DFT results

When scrutinyite-type SnO$_{2}$ is calculated with DFT-PBE, the volume is 12.4 Å³/atom. Experimentally, SnO2 (P42/mnm) has a volume of 11.97 Å³/atom (diffraction).